DFT results

crystal  space group  case  functional  remark  result  lab value
PtGeO4  P-421m  non-spin-polarized  DFT (r2SCAN)  -  average volume per atom 10.1 Å³/atom  -
Nd2PdPb  I4/mcm  -  DFT (r2SCAN)  4f moments left out  magnetization M 0.20 μB per atom  -
CoNbO4  I41md  -  r²SCAN+U  -  ρ 5.82 g/cm^3  -
W2NiO6  P1  -  r²SCAN+U  -  maximum local moment m_max 1.62 μB; spontaneous magnetization 0.00 T; lowest energy among non-FM spin configurations, referenced to FM -45 meV per magnetic atom  -
La3Y2Si5  Pnma  -  DFT (r2SCAN)  -  ρ 5.06 g/cm^3; energy relative to the most stable decomposition products 22 meV/atom; crystal binding energy relative to isolated atoms 5.16 eV atom⁻¹; DOS at EF 0.64 per eV per atom  -
Zr2Fe13O20  I-4  -  DFT (r2SCAN)  -  formation energy -1.88 eV atom⁻¹  -
MnKO2  Cmcm  double counting: following, bands: pbesol, kelvin: 600  PBEsol+DMFT at 600 K  -  DMFT fractional weight of one magnetic ion species in the states at the poorer gap edge 59 %  -
V2NiO6  P21/c  -  r²SCAN+U  -  average volume per atom 10.4 Å³/atom  V2NiO6 (P-1): volume 10.88 Å³/atom (diffraction)
Co8Cu9Se16  I-42m  -  DFT-PBEsol  -  maximum local moment m_max 1.22 μB; spontaneous magnetization 0.00 T; abs((N_↑ − N_↓)/(N_↑ + N_↓)) at EF 0.00 %  -
Mo2La2O9  P1  (010) facet  DFT (r2SCAN)  -  γ_surf 0.47 J/m²  -
Ni2GeTe5  Pm  -  r²SCAN+rVV10  -  formation energy -0.10 eV atom⁻¹  -
NbOsO4  I41md  -  DFT (r2SCAN)  -  maximum local moment m_max 0.46 μB; spontaneous magnetization 0.00 T; abs((N_↑ − N_↓)/(N_↑ + N_↓)) at EF 0.00 %; lowest energy among non-FM spin configurations, referenced to FM -7 meV per magnetic atom  -